Simulation summary

r2SCAN run on rock salt SrO (Fm-3m, no. 225), -2.4% uniaxial strain along [111] (remark: without LO-TO splitting) finished: highest-frequency Γ mode without LO–TO splitting = 222 cm⁻¹ [measured: unstrained SrO (Fm-3m): highest zone-centre phonon 227 cm⁻¹ (infrared dielectric response)]
PBEsol+D3 run on In2TeSe (R3m) (remark: without LO-TO splitting) finished: highest-frequency Γ mode without LO–TO splitting = 221 cm⁻¹